DFT results

LiMg2AtO6 (space group R3) | r²SCAN shifted to the HSE06 gap | RI at 589 nm (polarization ⊥ c): 2.05 | c-axis refractive index at 589 nm: 2.04
6H-Ba3CaO9Ru2 | r²SCAN shifted to the HSE06 gap | RI at 589 nm (polarization ⊥ c): 2.32 | c-axis refractive index at 589 nm: 2.57
wurtzite AlN (space group P63mc) | r²SCAN shifted to the HSE06 gap | RI at 589 nm (polarization ⊥ c): 2.01 | c-axis refractive index at 589 nm: 2.05; vs experimental value: refractive index = 2.13 (at 589 nm, in the basal plane), refractive index = 2.2 (hexagonal, single crystal, at 589 nm, along c)
C14H9Cl2NO5 (space group #2) | r²SCAN+rVV10 shifted to the HSE06 gap | 589 nm refractive index along an indicatrix axis inclined at 19° to b: 1.68 | principal refractive index at 589 nm (46° from a): 1.85 | refractive index n for 589 nm light polarised at 27° to the c axis: 2.09
GdPS2Se2 (space group #2) | r²SCAN+rVV10 shifted to the HSE06 gap | refractive index n for 589 nm light polarised at 24° to the c axis: 2.49 | 589 nm refractive index along an indicatrix axis inclined at 28° to b: 2.61 | principal refractive index at 589 nm (14° from a): 2.69
strontium nickel niobate (space group #164) | r²SCAN+U shifted to the HSE06 gap | RI at 589 nm (polarization ⊥ c): 2.16 | c-axis refractive index at 589 nm: 2.14
Cs2Rb2CdAs2 (space group R-3m) | r²SCAN+rVV10 shifted to the HSE06 gap | RI at 589 nm (polarization ⊥ c): 2.68 | c-axis refractive index at 589 nm: 3.62
CsScP2Se3S4 (space group C2) | r²SCAN+rVV10 shifted to the HSE06 gap | c-axis refractive index at 589 nm: 2.33 | refractive index n along [010] at λ = 589 nm: 2.41 | RI (589 nm, ⊥ bc plane): 2.57
K4OSe (space group #14) | r²SCAN+rVV10 shifted to the HSE06 gap | refractive index n along [010] at λ = 589 nm: 1.85 | refractive index n for 589 nm light polarised at 38° to the c axis: 1.88 | principal refractive index at 589 nm (37° from a): 1.89
F2O3Sr4 (space group #12) | r²SCAN shifted to the HSE06 gap | principal refractive index at 589 nm (50° from a): 1.68 | refractive index n for 589 nm light polarised at 16° to the c axis: 1.69 | refractive index n along [010] at λ = 589 nm: 1.69
CaCu(AsO4)(OH) (space group P212121) | r²SCAN shifted to the HSE06 gap | real part of the refractive index for E ∥ a at 589 nm: 1.83 | refractive index n along [010] at λ = 589 nm: 1.79 | c-axis refractive index at 589 nm: 1.78; vs experimental value: refractive index = 1.8 (conichalcite, single crystal, at 589 nm, least principal value, natural crystal, minor V for As), refractive index = 1.846 (conichalcite, single crystal, at 589 nm, greatest principal value, natural crystal, minor V for As)
C11H10O3N2S (space group Cm) | r²SCAN+rVV10 shifted to the HSE06 gap | refractive index n along [010] at λ = 589 nm: 1.72 | refractive index n for 589 nm light polarised at 33° to the c axis: 1.75 | principal refractive index at 589 nm (38° from a): 1.80
AcUS4 (actinium uranium sulfide) (space group #15) | r²SCAN+rVV10 shifted to the HSE06 gap | RI (λ = 589 nm, ⊥ ab plane): 2.61 | refractive index n along [010] at λ = 589 nm: 2.76 | real part of the refractive index for E ∥ a at 589 nm: 2.97
SrNdAgS3 (strontium neodymium silver sulfide) (space group #12) | r²SCAN shifted to the HSE06 gap | principal refractive index at 589 nm (4° from a): 2.57 | refractive index n for 589 nm light polarised almost normal to the a–b plane: 2.63 | refractive index n along [010] at λ = 589 nm: 2.65
Ba2CaSnTe4 (space group P2/m) | r²SCAN+rVV10 shifted to the HSE06 gap | real part of the refractive index for E ∥ a at 589 nm: 3.13 | RI (λ = 589 nm, ⊥ ab plane): 3.22 | refractive index n along [010] at λ = 589 nm: 3.28
Sr3CoTaO7 (strontium cobalt tantalum oxide) (space group #41) | r²SCAN+U shifted to the HSE06 gap | real part of the refractive index for E ∥ a at 589 nm: 2.16 | refractive index n along [010] at λ = 589 nm: 2.16 | c-axis refractive index at 589 nm: 2.07
AgCu2TaS4 (silver copper tantalum sulfide) (space group #121) | r²SCAN shifted to the HSE06 gap | RI at 589 nm (polarization ⊥ c): 3.37 | c-axis refractive index at 589 nm: 3.87
Fe2VBr8 (iron vanadium bromide) (space group #12) | r²SCAN+U+rVV10 shifted to the HSE06 gap | refractive index n along [010] at λ = 589 nm: 2.03 | principal refractive index at 589 nm (33° from a): 2.46 | refractive index n for 589 nm light polarised at 32° to the c axis: 2.78
iron oxyfluoride (space group #88) | r²SCAN+U shifted to the HSE06 gap | RI at 589 nm (polarization ⊥ c): 2.06 | c-axis refractive index at 589 nm: 2.07
CsK2Mg3H9 (cesium potassium magnesium hydride) (space group #166) | r²SCAN shifted to the HSE06 gap | RI at 589 nm (polarization ⊥ c): 1.79 | c-axis refractive index at 589 nm: 1.80
(H3O)SO3F (space group Pnma) | r²SCAN+rVV10 shifted to the HSE06 gap | real part of the refractive index for E ∥ a at 589 nm: 1.51 | refractive index n along [010] at λ = 589 nm: 1.54 | c-axis refractive index at 589 nm: 1.50
BMgO4V (space group #63) | r²SCAN+U shifted to the HSE06 gap | real part of the refractive index for E ∥ a at 589 nm: 1.86 | refractive index n along [010] at λ = 589 nm: 2.06 | c-axis refractive index at 589 nm: 1.91
RbUCl6 (space group R-3m) | r²SCAN+U shifted to the HSE06 gap | RI at 589 nm (polarization ⊥ c): 1.82 | c-axis refractive index at 589 nm: 1.85
LaPaV2O8 (space group I-4) | r²SCAN shifted to the HSE06 gap | RI at 589 nm (polarization ⊥ c): 3.69 | c-axis refractive index at 589 nm: 2.91
PbHoCuSe3 (lead holmium copper selenide) (space group #62) | r²SCAN shifted to the HSE06 gap | real part of the refractive index for E ∥ a at 589 nm: 3.47 | refractive index n along [010] at λ = 589 nm: 3.68 | c-axis refractive index at 589 nm: 3.46
CaSb4O4(SO4)2(OH)2·2H2O (space group #15) | r²SCAN+rVV10 shifted to the HSE06 gap | RI (589 nm, ⊥ bc plane): 1.87 | refractive index n along [010] at λ = 589 nm: 1.90 | c-axis refractive index at 589 nm: 1.95
Rb2PdPt2S4 (rubidium palladium platinum sulfide) (space group #69) | r²SCAN+rVV10 shifted to the HSE06 gap | real part of the refractive index for E ∥ a at 589 nm: 2.74 | refractive index n along [010] at λ = 589 nm: 2.91 | c-axis refractive index at 589 nm: 2.76
Rb2BiInTe4 (space group I-42m) | r²SCAN shifted to the HSE06 gap + SOC | RI at 589 nm (polarization ⊥ c): 3.00 | c-axis refractive index at 589 nm: 4.27
C18H14N2 (space group #7) | r²SCAN+rVV10 shifted to the HSE06 gap | principal refractive index at 589 nm (50° from a): 1.76 | refractive index n for 589 nm light polarised at 30° to the c axis: 1.99 | refractive index n along [010] at λ = 589 nm: 2.01
Li2PbTiO4 (lithium lead titanium oxide) (space group #31) | r²SCAN shifted to the HSE06 gap | real part of the refractive index for E ∥ a at 589 nm: 2.16 | refractive index n along [010] at λ = 589 nm: 2.12 | c-axis refractive index at 589 nm: 2.12
Li4TlBiO6 (lithium thallium bismuth oxide) (space group #5) | r²SCAN shifted to the HSE06 gap | refractive index n for 589 nm light polarised at 43° to the c axis: 2.10 | refractive index n along [010] at λ = 589 nm: 2.13 | principal refractive index at 589 nm (24° from a): 2.13
F3Mn2O (space group #62) | r²SCAN+U shifted to the HSE06 gap | real part of the refractive index for E ∥ a at 589 nm: 1.81 | refractive index n along [010] at λ = 589 nm: 2.06 | c-axis refractive index at 589 nm: 1.63